At the DFT (r2SCAN) level, reidite (zirconium silicate) shows a density of 5.15 g/cm³, an energy above competing phases of 69 meV/atom and a cohesive energy of 6.97 eV/atom. Experiment gives ZrSiO4 (I41/a) a density of 5.16 g/cm³ (reidite, scheelite type).
At the hybrid DFT (HSE06) level, mercury uranium oxide (HgUO₄) (Cmmm) shows a calculated band gap of 3.4 eV.
At the DFT (r2SCAN) level, thorium osmium iridium silicide (ThOsIrSi₂) (P4/nmm) shows a density of 12.81 g/cm³, an energy above competing phases of 19 meV/atom, a cohesive energy of 7.06 eV/atom and a states at Fermi level of 0.47 per eV per atom.
At the BEEF-vdW level, lanthanum silver oxide (LaAgO₂) (R3̄m) shows a formation energy of -2.3 eV per atom.
At the DFT (r2SCAN) level, the (001) surface of Si-containing Ge at −1.5% strain and a relative Sb chemical potential of −0.04 eV shows a surface energy of 0.272 J/m², a clearing potential of -0.808 eV, a mean surface stress of 0.0145 N/m, a distance to a phase boundary of 0.77 eV and a segregation energy of 0.0431 eV.
According to r2SCAN, against HSE06's band edges, As on Se's site in Li3AlSe3 (Pm) has a defect's donor level, below the conduction-band bottom of 2.80 eV, a defect's acceptor level, above the valence-band top of 0.94 eV and a defect's deepest level, from the nearer band edge of 0.94 eV.
According to Quantum ESPRESSO (PBE, charged gate), CH3|Ge4|CH3 with 5.5×10¹² electrons per cm² has a Stark shift of the gap of -29 meV and a gate voltage of 2.00 V.
According to DD-r2SCANH with spin-orbit coupling, Si4BAsO12 (P1) has a calculated band gap of 8.4 eV.
According to DFT (r2SCAN), lithium sodium tetraborate (Fdd2) has a density of 2.57 g/cm³, an energy above competing phases of -10 meV/atom and a cohesive energy of 6.21 eV/atom. When it is measured, the density is 2.563 g/cm³ (calculated from X-ray cell, X-ray diffraction).
At the r2SCAN+rVV10 level, lithium strontium vanadium sulfide (LiSrVS₄) (I4̄) shows a density of 2.81 g/cm³, an energy above competing phases of 46 meV/atom and a cohesive energy of 4.43 eV/atom.
According to DFT (r2SCAN), a (112)-oriented surface of LaNi₂AsN (Cmcm) (remark: on (112), nearest to Ni) has an energy of H2's fragments side by side in r2SCAN of -0.38 eV.
At the DFT (LDA) level, the La-Mg compound LaMg₂ (Fd3̄m) shows a volume of 26 Å³ per atom. As measured, it has a volume of 28.14 Å³/atom (diffraction).
At the r2SCAN+rVV10 level, Mg₃PN (Pnma) shows a formation energy of -0.9 eV per atom.
At the VASP (HSE06 single points, Freysoldt) level, threefold-coordinated oxygen vacancy adjacent to Mg in HfO₂ at Δμ(O) = −2 eV shows a depth of the first electron of 1.29 eV, a correlation energy U of 0.719 eV and a binding energy of 1.87 eV.
According to DFT (r2SCAN), the Tb-Th-Al compound TbThAl₄ (F4̄3m) has a density of 6.58 g/cm³, an energy above competing phases of 35 meV/atom and a states at Fermi level of 0.30 per eV per atom.
At the DFT (r2SCAN) level, cesium rubidium sodium oxide (CsRbNa₄O₃) (I4mm) shows a formation energy of -1.3 eV per atom.